HSE06 hybrid DFT gives Sr$_{10}$Mg$_{5}$W$_{3}$Mo$_{2}$O$_{30}$ in No. 87 a calculated band gap of 3.66 eV. HSE06 hybrid DFT predicts that LiCoUS$_{3}$ in No. 11 has a calculated band gap of 1.04 eV. HSE06 hybrid DFT gives terbium oxysulfide in No. 164 (remark: 4f levels left out) a calculated band gap of 4.06 eV. HSE06 hybrid DFT predicts that phosphorus oxynitride in No. 9 has a calculated band gap of 6.36 eV. r2SCAN meta-GGA predicts that KClO3 in Pnma has a calculated band gap of 6.09 eV. When KClO3 (P21/m) is measured, the band gap is 8.0 eV (reflection and photoemission yield spectra). HSE06 hybrid DFT gives Zn$_{3}$Al$_{4}$Cr$_{2}$O$_{12}$ in No. 12 a calculated band gap of 5.18 eV. HSE06 hybrid DFT predicts that Bi(SO$_{4}$)F in No. 12 has a calculated band gap of 5.67 eV. HSE06 hybrid DFT predicts that C$_{22}$H$_{10}$O$_{4}$ in No. 2 has a calculated band gap of 2.67 eV. HSE06 hybrid DFT gives Na$_{3}$CaIn$_{3}$Cl$_{8}$ in No. 166 a calculated band gap of 3.10 eV. HSE06 hybrid DFT predicts that K$_{3}$Ta$_{3}$O$_{6}$(BO$_{3}$)$_{2}$ in No. 189 has a calculated band gap of 4.23 eV. Experiment gives K3Ta3O6(BO3)2 (P-62m) a band gap of 4.0 eV (tungsten bronze). r2SCAN meta-GGA gives ZrGa$_{2}$Ge in No. 139 a calculated band gap of 0.00 eV. HSE06 hybrid DFT gives GeP in P-3m1 a calculated band gap of 0.00 eV. When GeP (C2/m) is measured, the band gap is 0.9 eV. r2SCAN meta-GGA gives CaYPS in No. 160 a calculated band gap of 0.89 eV. HSE06 hybrid DFT gives Nb$_{2}$Se$_{3}$S in No. 187 a calculated band gap of 0.00 eV. r2SCAN meta-GGA predicts that KAc2CuO5 in P4/mbm has a calculated band gap of 1.47 eV. r²SCAN+rVV10 gives Cu(C$_{3}$H$_{4}$O$_{3}$N)$_{2}$·2H$_{2}$O in No. 2 a calculated band gap of 1.60 eV. HSE06 hybrid DFT gives C$_{32}$H$_{26}$N$_{2}$ in No. 2 a calculated band gap of 3.18 eV. HSE06 hybrid DFT predicts that TiPN$_{3}$ in No. 2 has a calculated band gap of 1.64 eV. HSE06 hybrid DFT gives Ca$_{3}$Mg$_{2}$Fe(CO$_{3}$)$_{6}$ in No. 2 a calculated band gap of 4.12 eV. HSE06 hybrid DFT predicts that Rb2Sc2NpS6 in C2/m has a calculated band gap of 2.92 eV. HSE06 hybrid DFT predicts that C5H8O5 in C2 has a calculated band gap of 6.36 eV. HSE06 hybrid DFT predicts that Cs$_{2}$NaRhBr$_{6}$ in No. 164 has a calculated band gap of 2.95 eV. r2SCAN meta-GGA predicts that YHfTiIr$_{2}$ in No. 119 has a calculated band gap of 0.00 eV. r2SCAN meta-GGA gives MgPtZn in No. 63 a calculated band gap of 0.00 eV. HSE06 hybrid DFT predicts that CaCuPuSe3 in Cmcm has a calculated band gap of 1.45 eV. HSE06 hybrid DFT gives Li$_{2}$CuPdO$_{4}$ in No. 10 a calculated band gap of 2.18 eV. HSE06 hybrid DFT gives KVSe$_{2}$ in No. 166 a calculated band gap of 1.58 eV. HSE06 hybrid DFT predicts that Hg$_{3}$NpSe$_{2}$Cl$_{6}$ in No. 12 has a calculated band gap of 2.75 eV. HSE06 hybrid DFT gives TlSrO2Br in P21/m a calculated band gap of 3.18 eV. HSE06 hybrid DFT gives CsUZrTe5 in Pmma a calculated band gap of 0.00 eV. HSE06 hybrid DFT gives strontium aluminate in No. 5 a calculated band gap of 5.89 eV. Measurements on SrAl2O4 (P21) find an optical gap of 6.5 eV (onset of fundamental absorption in VUV spectra). r2SCAN meta-GGA predicts that Mg$_{6}$Pt$_{2}$Sn in No. 71 has a calculated band gap of 0.00 eV.